Calculated properties

At the DFT (PBE) level, a Te_i⁰ center in sylvanite (AuAgTe4) (24-atom host supercell, chemical potentials taken from the elemental phases) shows an E_f of 1.39 eV. According to SCAN, Ag10SbPS8 (No. 8) (remark: doubtful: it includes the strain energy of another functional's geometry) has an alloy formation enthalpy from the Cmc21 parent compounds Ag5SbS4 and Ag5PS4 of 2.914 meV per atom. At the HSE06@PBE level, the (0001) face of alpha-quartz SiO2 (No. 154) (7.3-Å-thick slab) shows a theoretical smallest valence-to-conduction band gap at the same k-point of 5.684 eV. Experimentally, bulk SiO2 (P42/mnm) has an optical gap of 8.75 eV (single crystal, 290 K, optical absorption threshold). According to DFT (PBEsol), MgAl (No. 166) has a N(E) within ~0.2 eV of EF of 0.397 states/eV per atom and a mean Fermi velocity ⟨vF⟩ of 12.00 10⁵ m/s. At the DFT (PBE) level, InGa4As4P (No. 82) shows an electron band mass of 0.04 m0. According to SevenNet-l3i5+D3(BJ) (machine-learned potential), InAlO3 (No. 155) has an elastic stiffness c44 of 82.62 GPa, a VRH Poisson's ratio of 0.307, a longitudinal wave velocity of the polycrystalline aggregate of 7.295 km/s, an aggregate shear-wave velocity VS of 3.852 km/s and a Debye temperature from elastic constants of 581.6 K. According to PBE+D3(BJ), a sheet of 1T-HfS2 (P-3m1) (2 layers) has a ⟨dNN⟩ of 2.544 angstrom, a thickness between the outermost atoms of 8.717 angstrom and a mean interlayer distance of 5.797 angstrom. According to DFT (PBEsol), Pb2SSe (No. 166) has a lattice parameter a of 4.244 angstrom and a c-axis length of 20.79 angstrom.